Simulation summary

According to DFT-PBEsol, tetragonal Pd5CaSe (space group P4/mmm) has an a-axis length of 4.048 angstrom, a length of lattice vector c of 7.088 angstrom, a ρ of 9.310 g/cc and a ⟨dNN⟩ of 2.608 angstrom.

At the DFT-r2SCAN level, monoclinic Hf5ZrN6 (space group C2/m) shows an a-axis length of 5.540 angstrom, a b lattice parameter of 9.605 angstrom, a length of lattice vector c of 5.539 angstrom, a ρ of 12.76 g/cc, a ⟨dNN⟩ of 2.236 angstrom and a lattice parameter β (conventional cell) of 109.4 °.

According to DFT-PBE, CoPtNi2 (space group P2/m) has an a-axis length of 4.445 angstrom, a b lattice parameter of 2.629 angstrom, a length of lattice vector c of 4.460 angstrom, a ρ of 12.53 g/cc, a ⟨dNN⟩ of 2.579 angstrom and a lattice parameter β (conventional cell) of 109.2 °.

According to DFT-PBEsol, beta-MnO2 has an a-axis length of 4.376 angstrom, a length of lattice vector c of 2.832 angstrom, a ρ of 5.325 g/cc and a ⟨dNN⟩ of 1.867 angstrom. Experimentally, it has a = 4.398, c = 2.873 Å and a density of 5.08 g/cm³ (pyrolusite).

At the DFT-PBEsol level, trigonal InGaN2 (space group P3m1) (under biaxial strain of +3% in the (11-20) plane) shows an a-axis length of 3.413 angstrom, a length of lattice vector c of 17.00 angstrom, a ρ of 6.337 g/cc, a ⟨dNN⟩ of 2.044 angstrom, a minimum first-shell distance around N of 1.959 angstrom and a d_max from N to its first coordination shell of 2.221 angstrom.

According to DFT-PBEsol, HfWO4 (space group P4/mmm) (-0.75% uniaxial strain along [001]) has an a-axis length of 3.545 angstrom, a length of lattice vector c of 4.831 angstrom, a ρ of 11.66 g/cc, a ⟨dNN⟩ of 2.128 angstrom, a minimum first-shell distance around Hf of 2.171 angstrom and a d_max from Hf to its first coordination shell of 2.171 angstrom.

At the DFT-PBEsol level, trigonal SnGeSi2O8 (space group P3m1) shows an a-axis length of 5.563 angstrom, a length of lattice vector c of 9.209 angstrom, a ρ of 2.526 g/cc and a ⟨dNN⟩ of 1.653 angstrom.

According to DFT-PBE, Ru2NbVN4 (space group Cm) (+2.4% biaxial strain in the (001) plane) has an a-axis length of 5.894 angstrom, a b lattice parameter of 5.681 angstrom, a length of lattice vector c of 5.635 angstrom, a ρ of 8.109 g/cc, a ⟨dNN⟩ of 2.058 angstrom and a minimum first-shell distance around Ru of 2.031 angstrom.

According to DFT-PBEsol, rhombohedral Pb6PAs3 (space group R-3m) (under biaxial strain of +1% in the (0001) plane) has an a-axis length of 9.696 angstrom, a length of lattice vector c of 11.94 angstrom, a ρ of 7.680 g/cc, a ⟨dNN⟩ of 2.933 angstrom, a minimum first-shell distance around As of 2.971 angstrom and a d_max from As to its first coordination shell of 3.006 angstrom.

According to DFT-PBEsol, tetragonal Mg3PdCu8 (space group P-4m2) has an a-axis length of 4.829 angstrom, a length of lattice vector c of 6.938 angstrom, a ρ of 7.059 g/cc and a ⟨dNN⟩ of 2.536 angstrom.

At the DFT-PBE level, half-Heusler ScAuSn (space group F-43m) shows an a-axis length of 6.507 angstrom, a ρ of 8.695 g/cc and a ⟨dNN⟩ of 2.817 angstrom. Measurements on ScAuSn (F-43m) find a = 6.419 Å (MgAgAs type).

According to DFT-r2SCAN, BaSnZr2O6 (space group Pmm2) (-0.5% biaxial strain in the (001) plane) has an a-axis length of 4.150 angstrom, a b lattice parameter of 8.314 angstrom, a length of lattice vector c of 4.260 angstrom, a ρ of 6.037 g/cc, a ⟨dNN⟩ of 2.148 angstrom and a minimum first-shell distance around O of 1.981 angstrom.

At the DFT-PBE level, tetragonal Sr2TaSnO6 (space group P4/mmm) (under 3 GPa pressure) shows an a-axis length of 4.108 angstrom, a length of lattice vector c of 8.267 angstrom, a ρ of 6.795 g/cc, a ⟨dNN⟩ of 2.190 angstrom, a minimum first-shell distance around O of 1.958 angstrom and a d_max from O to its first coordination shell of 2.175 angstrom.

At the DFT-PBEsol level, tetragonal Gd2O3 (space group P-4m2) shows an a-axis length of 3.784 angstrom, a length of lattice vector c of 5.549 angstrom, a ρ of 7.575 g/cc and a ⟨dNN⟩ of 2.284 angstrom. In experiments on Gd2O3 (Ia-3), the density is 7.407 g/cm³ (291 K, pycnometry).

At the rev-vdW-DF2 level, Ge2TeSe (space group Pmc21) (-3.6% uniaxial strain along [100]) shows an a-axis length of 3.934 angstrom, a b lattice parameter of 4.604 angstrom, a length of lattice vector c of 11.44 angstrom, a ρ of 5.638 g/cc, a ⟨dNN⟩ of 2.626 angstrom and a minimum first-shell distance around Te of 2.758 angstrom.

At the DFT-r2SCAN level, β-SrSi2 (under uniaxial strain of +2.4% in the [001] direction) shows an a-axis length of 4.423 angstrom, a length of lattice vector c of 14.15 angstrom, a ρ of 3.451 g/cc, a ⟨dNN⟩ of 2.640 angstrom, a minimum first-shell distance around Si of 2.340 angstrom and a d_max from Si to its first coordination shell of 2.515 angstrom. When SrSi2 (α-ThSi2 type, I41/amd) is measured, the density is 3.51 g/cm³ (high-pressure high-temperature synthesised form, X-ray diffraction). When unstrained SrSi2 (I41/amd) is measured, a = 4.429, c = 13.842 Å (diffraction).

At the DFT-PBE level, tetragonal Ca3Cu2O4Cl2 (space group I4/mmm) (under biaxial strain of -0.5% in the (001) plane) shows an a-axis length of 3.860 angstrom, a length of lattice vector c of 22.17 angstrom, a ρ of 3.843 g/cc, a ⟨dNN⟩ of 2.253 angstrom, a minimum first-shell distance around O of 1.932 angstrom and a d_max from O to its first coordination shell of 1.932 angstrom. As measured, unstrained Ca3Cu2O4Cl2 (I4/mmm) has a = 3.863 Å (powder).

At the DFT-PBE level, ferroelectric NaNO2 (under uniaxial strain of -1% in the [010] direction) shows an a-axis length of 3.662 angstrom, a b lattice parameter of 5.420 angstrom, a length of lattice vector c of 5.616 angstrom, a ρ of 2.056 g/cc, a ⟨dNN⟩ of 1.581 angstrom and a minimum first-shell distance around N of 1.273 angstrom. As measured, NaNO2 (Imm2) has a = 3.502, b = 5.379, c = 5.521 Å (30 K, diffraction, on the paper's own axes). As measured, unstrained NaNO2 (rhombic, Imm2) has a density of 2.2 g/cm³.

At the DFT-PBE level, monoclinic ScInN2 (space group C2/m) shows an a-axis length of 10.82 angstrom, a b lattice parameter of 3.270 angstrom, a length of lattice vector c of 5.640 angstrom, a ρ of 6.332 g/cc and a ⟨dNN⟩ of 2.280 angstrom.

At the DFT-PBEsol level, hexagonal La2Ni4Zn3Ge3 (space group P6/mmm) (under biaxial strain of +2.4% in the (0001) plane) shows an a-axis length of 5.408 angstrom, a length of lattice vector c of 7.784 angstrom, a ρ of 7.806 g/cc, a ⟨dNN⟩ of 2.596 angstrom, a minimum first-shell distance around Zn of 2.507 angstrom and a d_max from Zn to its first coordination shell of 2.704 angstrom.

According to PBE+U, rhombohedral Pb4MnAs3O13 (space group R3m) has an a-axis length of 7.264 angstrom and a length of lattice vector c of 17.79 angstrom.

According to DFT-PBE, orthorhombic TaW2MoP4 (space group Pmm2) (under uniaxial strain of +3% in the [100] direction) has an a-axis length of 3.358 angstrom, a b lattice parameter of 6.422 angstrom, a length of lattice vector c of 5.617 angstrom, a ρ of 10.54 g/cc, a ⟨dNN⟩ of 2.475 angstrom and a minimum first-shell distance around W of 2.478 angstrom.

According to DFT-PBEsol, kotoite (Mg3B2O6) (under biaxial strain of +1.5% in the (010) plane) has an a-axis length of 4.570 angstrom, a b lattice parameter of 5.333 angstrom, a length of lattice vector c of 8.552 angstrom, a ρ of 3.036 g/cc, a ⟨dNN⟩ of 1.578 angstrom and a minimum first-shell distance around Mg of 2.065 angstrom. When Mg3B2O6 (Pnnm) is measured, a = 4.497, b = 5.398, c = 8.416 Å (diffraction, on the paper's own axes). When unstrained Mg3B2O6 (kotoite, Pnnm) is measured, the density is 3.04 g/cm³ (given as specific gravity).

At the DFT-r2SCAN level, rhombohedral SnSb2Se2Te2 (space group R-3m) (under biaxial strain of +1.6% in the (0001) plane) shows an a-axis length of 4.326 angstrom, a length of lattice vector c of 37.54 angstrom, a ρ of 6.349 g/cc, a ⟨dNN⟩ of 2.985 angstrom, a minimum first-shell distance around Sb of 3.009 angstrom and a d_max from Sb to its first coordination shell of 3.199 angstrom.